WCoB (Pnma): theory against experiment

### Density
| source | value | notes |
|---|---|---|
| PBEsol | 14.02 g/cm³ | calculated |
| r2SCAN | 13.92 g/cm³ | calculated |
| r²SCAN+rVV10 | 14 g/cm³ | calculated |
| PBE | 13.65 g/cm³ | calculated |
| experiment | 13.69 g/cm³ | - |

### Volume
| source | value | notes |
|---|---|---|
| SevenNet-0 (machine-learned potential) | 10.33 Å³/atom | calculated |
| the RPA on the volume (on r²SCAN's orbitals) | 10.19 Å³/atom | calculated |
| r²SCAN+rVV10 | 10.02 Å³/atom | calculated |
| PBEsol | 10.01 Å³/atom | calculated |
| PBE | 10.28 Å³/atom | calculated |
| r2SCAN | 10.08 Å³/atom | calculated |
| experiment | 10.20 Å³/atom | diffraction |